[HSE06] CdMg2Se5Zn2 [Imm2]: lattice parameter a = 4.153 Å, length of lattice vector b = 20.76 Å, c lattice constant = 5.924 Å, theoretical density = 4.465 g/cm³, mean nearest-neighbour (NN) spacing = 2.513 Å, minimum atomic pair distance r_min = 2.471 Å
[r2SCAN] Fe8GaSc3 [Cm], point defect Pt_Fe (site 1 of 4), sublattice concentration 1/24: lattice parameter a = 8.567 Å, length of lattice vector b = 4.946 Å, c lattice constant = 8.631 Å, mean distance between the dopant and its 6 nearest neighbours = 2.556 Å, atomic volume change ΔΩ/Ω_0 = 1.168 %
[HSE06] HgZn2S3 [Pmm2], Cd substituting for Hg, 25% Cd: lattice parameter a = 3.931 Å, length of lattice vector b = 11.85 Å, c lattice constant = 5.605 Å, mean distance between the dopant and its 4 nearest neighbours = 2.523 Å, atomic volume change ΔΩ/Ω_0 = -0.127 %
[r2SCAN] Ge5C [P-3m1], In substituting for Ge (site 4 of 5), 1 in 40: lattice parameter a = 3.783 Å, c lattice constant = 18.78 Å, atomic volume change ΔΩ/Ω_0 = 1.137 %
[r2SCAN] AgCu2Al [Pmmn]: lattice parameter a = 4.307 Å, length of lattice vector b = 5.375 Å, c lattice constant = 4.700 Å, theoretical density = 7.995 g/cm³, mean nearest-neighbour (NN) spacing = 2.604 Å, minimum atomic pair distance r_min = 2.575 Å
[HSE06+D3] BiPS [P1] (remark: doubtful: the cells may differ in a second way, such as a distortion that only some of them made, so their differences needn't come from the stated change): lattice parameter a = 4.504 Å, length of lattice vector b = 5.801 Å, c lattice constant = 6.846 Å, theoretical density = 5.853 g/cm³, average bond length from Bi to its 2 closest atoms = 2.657 Å
[r2SCAN] TiNb2Mo3 [P4/mmm], Ta substituting for Nb, 1 in 8: lattice parameter a = 3.201 Å, c lattice constant = 9.574 Å, mean distance between the dopant and its 8 nearest neighbours = 2.776 Å, atomic volume change ΔΩ/Ω_0 = 0.006 %
[r2SCAN] AgCuLaY [P4mm], point defect Fe_Cu, sublattice concentration 1/8: lattice parameter a = 3.584 Å, c lattice constant = 7.409 Å, mean distance between the dopant and its 13 nearest neighbours = 3.228 Å, atomic volume change ΔΩ/Ω_0 = -0.780 %
[PBEsol] YSi3 [I4/mmm], Yb substituting for Y (site 1 of 2), 1 in 8: lattice parameter a = 7.144 Å, c lattice constant = 10.69 Å, mean distance between the dopant and its 12 nearest neighbours = 2.955 Å, atomic volume change ΔΩ/Ω_0 = -0.487 %
[r2SCAN] Co2Si2Y [I4/mmm], point defect Ge_Si, x_Ge = 10%: lattice parameter a = 3.861 Å, c lattice constant = 9.752 Å, mean distance between the dopant and its 5 nearest neighbours = 2.363 Å, atomic volume change ΔΩ/Ω_0 = 0.709 %
[r2SCAN] Sn4Si4CGe7 [Cm], Ga substituting for Sn (site 3 of 4), 12.5% Ga: lattice parameter a = 27.32 Å, length of lattice vector b = 3.936 Å, c lattice constant = 6.977 Å, mean dopant–nearest-neighbour distance = 2.070 Å, atomic volume change ΔΩ/Ω_0 = -1.722 %
[r2SCAN] ScIr3B2 [P6/mmm], Mg substituting for Sc, 25% Mg (remark: doubtful: the cells may differ in a second way, such as a distortion that only some of them made, so their differences needn't come from the stated change): lattice parameter a = 5.521 Å, c lattice constant = 2.904 Å, mean distance between the dopant and its 20 nearest neighbours = 3.113 Å, atomic volume change ΔΩ/Ω_0 = -0.733 %
[r2SCAN] Cd3PbSe4 [Pm]: lattice parameter a = 7.480 Å, length of lattice vector b = 4.352 Å, c lattice constant = 7.560 Å, conventional unit-cell parameter β = 97.23 deg
[r2SCAN] Cd2Hg2STe3 [Pmm2], point defect P_Te (site 1 of 3), sublattice concentration 1/12: lattice parameter a = 4.502 Å, length of lattice vector b = 4.471 Å, c lattice constant = 12.71 Å, mean distance between the dopant and its 4 nearest neighbours = 2.491 Å, atomic volume change ΔΩ/Ω_0 = -2.301 %
[r2SCAN] alpha-P2Zn3 [P42/nmc], point defect Cd_Zn (site 2 of 3), sublattice concentration 1/24: lattice parameter a = 8.074 Å, c lattice constant = 11.37 Å, mean distance between the dopant and its 4 nearest neighbours = 2.597 Å, atomic volume change ΔΩ/Ω_0 = 1.386 %
[r²SCAN+D3(BJ)] C3Cl4Se2 [P21/m]: lattice parameter a = 5.364 Å, length of lattice vector b = 8.588 Å, c lattice constant = 8.388 Å
[r2SCAN] B2Fe2NbTa [Amm2], point defect Ru_Fe (next to 1 B, 4 Fe, 1 Nb and 4 Ta), sublattice concentration 1/10: lattice parameter a = 3.077 Å, length of lattice vector b = 3.224 Å, c lattice constant = 14.02 Å, mean distance between the dopant and its 10 nearest neighbours = 2.655 Å, atomic volume change ΔΩ/Ω_0 = 0.817 %
[HSE06] Cl3KMn [P4/mbm] (remark: not the ground state): lattice parameter a = 7.013 Å, c lattice constant = 5.141 Å, theoretical density = 2.632 g/cm³, mean nearest-neighbour (NN) spacing = 2.681 Å, minimum atomic pair distance r_min = 2.535 Å [experiment: Cl3KMn (tetragonal perovskite): density 2.67 g/cm³ (flotation in toluene)]
[r2SCAN] AlMgRhZr [F-43m], point defect Cd_Al, sublattice concentration 1/8: lattice parameter a = 6.452 Å, mean distance between the dopant and its 8 nearest neighbours = 2.842 Å, atomic volume change ΔΩ/Ω_0 = 1.030 %
[r2SCAN] MnP-type NiSi: lattice parameter a = 5.089 Å, length of lattice vector b = 3.361 Å, c lattice constant = 5.562 Å, theoretical density = 6.059 g/cm³, mean nearest-neighbour (NN) spacing = 2.263 Å, minimum atomic pair distance r_min = 2.263 Å [experiment: a = 5.15, b = 3.35, c = 5.6 Å (powder, X-ray diffraction, on the paper's own axes), density 5.92 g/cm³ (orthorhombic, theoretical density)]
[PBEsol] Te4Ti5 [I4/m], point defect Mn_Ti (12-fold site), x_Mn = 20%: lattice parameter a = 9.847 Å, c lattice constant = 3.758 Å, mean distance between the dopant and its 12 nearest neighbours = 2.807 Å, atomic volume change ΔΩ/Ω_0 = -1.964 %
[r2SCAN] MgO2Zn [Pmma], point defect Hg_Zn (site 1 of 2), sublattice concentration 1/8: lattice parameter a = 8.569 Å, length of lattice vector b = 3.034 Å, c lattice constant = 6.055 Å, mean distance between the dopant and its 6 nearest neighbours = 2.296 Å, atomic volume change ΔΩ/Ω_0 = 3.503 %
[PBEsol] Mo3Pt2W3 [P-4m2]: lattice parameter a = 3.938 Å, c lattice constant = 7.846 Å, theoretical density = 16.78 g/cm³, mean nearest-neighbour (NN) spacing = 2.778 Å, average bond length from Mo to its 12 closest atoms = 2.780 Å
[r2SCAN] α-Pt2Si, point defect In_Pt, sublattice concentration 1/16: lattice parameter a = 3.950 Å, c lattice constant = 6.072 Å, mean distance between the dopant and its 10 nearest neighbours = 2.763 Å, atomic volume change ΔΩ/Ω_0 = 2.197 %
[r2SCAN] HfRh2Zn [Fm-3m], point defect Cu_Rh, sublattice concentration 1/16: lattice parameter a = 6.226 Å, mean distance between the dopant and its 8 nearest neighbours = 2.681 Å, atomic volume change ΔΩ/Ω_0 = -0.073 %
[HSE06] pyroxene-type BiGaO3, point defect Al_Ga, x_Al = 12.5%: lattice parameter a = 5.429 Å, length of lattice vector b = 5.113 Å, c lattice constant = 10.04 Å, mean distance between the dopant and its 4 nearest neighbours = 1.787 Å, atomic volume change ΔΩ/Ω_0 = -0.577 %
[r2SCAN] Al5As2GaP4 [Cm], point defect Sb_P (site 4 of 4), sublattice concentration 1/12: lattice parameter a = 14.61 Å, length of lattice vector b = 3.935 Å, c lattice constant = 9.396 Å, mean distance between the dopant and its 4 nearest neighbours = 2.586 Å, atomic volume change ΔΩ/Ω_0 = 2.085 %
[r2SCAN] Al4Ga3N7 [R-3m], point defect Zn_Al (site 2 of 2), x_Zn = 6.25%: lattice parameter a = 2.917 Å, c lattice constant = 50.07 Å, mean distance between the dopant and its 6 nearest neighbours = 2.114 Å, atomic volume change ΔΩ/Ω_0 = 0.668 %
[r2SCAN] As4BeCdSn2 [I-42m], point defect Mg_Be, sublattice concentration 1/5: lattice parameter a = 5.923 Å, c lattice constant = 11.66 Å, mean distance between the dopant and its 4 nearest neighbours = 2.553 Å, atomic volume change ΔΩ/Ω_0 = 2.232 %
[r²SCAN+rVV10] ε-MoO3, point defect Bi_Mo, x_Bi = 25%: lattice parameter a = 3.906 Å, length of lattice vector b = 3.784 Å, c lattice constant = 7.214 Å, mean distance between the dopant and its 4 nearest neighbours = 2.059 Å, atomic volume change ΔΩ/Ω_0 = 3.432 %
[r2SCAN] Cs2PbTe2 [C2/c], point defect Ag_Pb, sublattice concentration 1/6: lattice parameter a = 11.26 Å, length of lattice vector b = 15.72 Å, c lattice constant = 7.755 Å, mean distance between the dopant and its 4 nearest neighbours = 2.954 Å, atomic volume change ΔΩ/Ω_0 = -2.741 %
[r2SCAN] AlC2O6Rb [R-3], point defect Cd_Al, sublattice concentration 1/4: lattice parameter a = 4.784 Å, c lattice constant = 19.46 Å, mean distance between the dopant and its 6 nearest neighbours = 2.224 Å, atomic volume change ΔΩ/Ω_0 = 5.496 %